In the lab, Be2SiO4 (R-3) shows a band gap of 8.5 eV (single crystal, 300 K, estimate from VUV reflection and luminescence excitation spectra) and a density of 2.96 g/cm³. According to DFT-HSE06, Be2SiO4 (beryllium orthosilicate) (I-42d) has a calculated E_g^dir of 8.16 eV and a calculated density of 3.23 g/cm3. According to DFT-r2SCAN, ScNi4Hg (F-43m) has a B_0 of 167 GPa. At the G0W0@r²SCAN level, RbCdSb (P-6m2) (start: r²SCAN) shows a minimum over k of E_c(k) − E_v(k) in r2SCAN-based G0W0 of 0.80 eV and a r2SCAN-based G0W0 direct–fundamental gap difference of 0.28 eV. At the DFT-r2SCAN level, Sm3MgC (Pm-3m) (remark: 4f moments left out) shows a magnetization M of 0.21 μB/atom. According to DFT-r2SCAN, AgMnF3 (R3) has a formation energy per atom of -2.17 eV/atom. At the DFT-HSE06 level, NaMgBi (P4/nmm) shows a calculated energy gap of 0.67 eV. At the PBE0 level, BeAlBO4 (R3) shows a calculated energy gap of 8.48 eV. According to DFT-PBE, Hf3Rh2Si3 (Cmcm) has a formation energy per atom of -0.98 eV/atom. According to r²SCAN+rVV10, Li5AsSe (R3m) has a cell volume per atom of 16.1 Å^3/atom. According to r²SCAN+rVV10, NiBr2Cl2 (P-3m1) has a cell volume per atom of 24.0 Å^3/atom. At the DFT-r2SCAN level, Na2Ca3Ta2O9 (R32) shows a formation energy per atom of -2.97 eV/atom. According to r²SCAN+rVV10, Ga3CrTe5 (P3m1) has a calculated density of 5.63 g/cm3, a formation energy ΔE_cp relative to the most competing phases of 11 meV/atom and a cohesive energy of 3.22 eV/atom. Experimentally, ScAs (Fm-3m) has a cohesive energy of 4.9 eV per atom (heats of formation). At the DFT-PBE level, B1 scandium monoarsenide shows a calculated density of 4.83 g/cm3, a cohesive energy of 4.93 eV/atom and a N(E_F) of 0.14 per eV per atom. At the r²SCAN+rVV10 level, NpP (neptunium phosphide) (Fm-3m) shows a magnetization M of 1.93 μB/atom. At the DFT-r2SCAN level, Sc12Co4Ru3 (Immm) shows a cell volume per atom of 18.8 Å^3/atom. According to DFT-r2SCAN, LuYNi2 (Pmc21) has a cell volume per atom of 19.2 Å^3/atom. At the DFT-r2SCAN level, Zr6Rh2Pd (I4/mcm) shows a calculated density of 7.98 g/cm3, a cohesive energy of 6.01 eV/atom and a N(E_F) of 1.211 per eV per atom. According to DFT-r2SCAN, Rh3In2S2 (R-3m) has a calculated density of 8.03 g/cm3, a formation energy ΔE_cp relative to the most competing phases of -42 meV/atom, a cohesive energy of 4.48 eV/atom and a N(E_F) of 0.46 per eV per atom. At the r²SCAN+U+rVV10 level, VF4 (Fdd2) shows a maximum altermagnetic splitting ΔE_max of 0.07 eV, a mean altermagnetic band splitting of 0.013 eV and an E(lowest non-altermagnetic order) − E(lowest altermagnetic order) of 0.9 meV per magnetic atom. At the DFT-HSE06 level, BaCuInSeS2 (Cmcm) shows a calculated E_g^dir of 1.13 eV. According to DFT-r2SCAN, AcNbO4 (Cmc21) has a cell volume per atom of 14.2 Å^3/atom. At the DFT-r2SCAN level, Ti4H5 (P-42m) shows a cell volume per atom of 9.0 Å^3/atom. According to r²SCAN+U+V (U and V by linear response), Cs2Co3S4 (Ibam) (element: Co) has a largest magnetic moment on any atom calculated with r2SCAN+U+V of 2.59 μB. According to the learned potential PET-MAD (on structures that it relaxed and DFT didn't), double perovskite Sr2AlSbO6 (ion: H, by: interstitial) has a migration energy of interstitial hydrogen from a machine-learned potential of 0.60 eV and a MLIP hydrogen interstitial migration energy for three-dimensional diffusion of 0.60 eV. At the DFT-r2SCAN level, NaEuS2 (R-3m) shows a calculated density of 4.17 g/cm3, a formation energy ΔE_cp relative to the most competing phases of 38 meV/atom, a cohesive energy of 4.09 eV/atom and a N(E_F) of 0.63 per eV per atom. At the HSE06+D3 level, ZnAl2SiSb4 (I-42m) shows a calculated energy gap of 1.31 eV. At the DFT-r2SCAN level, YScCu2In (P42/mnm) shows a cell volume per atom of 19.5 Å^3/atom. According to DFT-r2SCAN, Cs3TlCl6 (F-43m) has a cell volume per atom of 37.3 Å^3/atom. At the r²SCAN+rVV10 level, DyB2O4I (P-1) shows a rigidity modulus of 20 GPa and a tensile modulus of 49 GPa. According to DFT-HSE06, K2PoO3 (Cm) has a calculated E_g^dir of 4.56 eV, a calculated density of 4.71 g/cm3 and a formation energy ΔE_cp relative to the most competing phases of 20 meV/atom. At the DFT-r2SCAN level, Ti4Mn4H (P4/mmm) shows a formation energy per atom of -0.15 eV/atom. At the DFT-PBE level, LiMnFeO4 (Imma) shows a magnetization M of 0.29 μB/atom.